Within r²SCAN, Ta3NbRu2 (Amm2) is found to have a cell volume per atom of 16.5 A^3/atom.
RuVMo4 (P4/mmm, #123) was studied in SevenNet-0 (machine-learned potential) (remark: without LO-TO splitting), where its ω_max(Γ) equals 208 cm-1.
HfMoTi2N4 (Pmmm) was studied in PET-MAD-S 1.6 (machine-learned potential), where its E_form equals -1.54 eV per atom.
Within GGA-PBEsol, Al3GaBP5 (R3m, #160) ((0001) biaxial strain, ε = -1%) (remark: doubtful) is found to have an ε_∞ (isotropic average) of 9.408 and a n_∞ (orientational average) of 3.067.
TaTlBa2O6 (Fm-3m, #225) ([001] axis strained uniaxially by +1.6%) was studied in r²SCANh, where its theoretical band gap E_g equals 3.71 eV.
Within DSH+SOC, thortveitite-type Sc2Ge2O7 (under biaxial strain of +1.5% in the (100) plane, other dimensions fixed) is found to have a theoretical band gap E_g of 7.75 eV.
perovskite TaKO3 ([111] axis strained uniaxially by -2%) was studied in HSE, where its cell volume per atom equals 12.6 A^3/atom. Experimentally, unstrained TaKO3 (Pm-3m) has a volume of 12.69 Å³/atom (298 K, diffraction).
Li (Im-3m, #229) ([001] axis strained uniaxially by -2.4%) was studied in rev-vdW-DF2, where its cell volume per atom equals 20.2 A^3/atom. In the lab, unstrained Li (Im-3m) shows a volume of 21.63 Å³/atom (293 K, diffraction).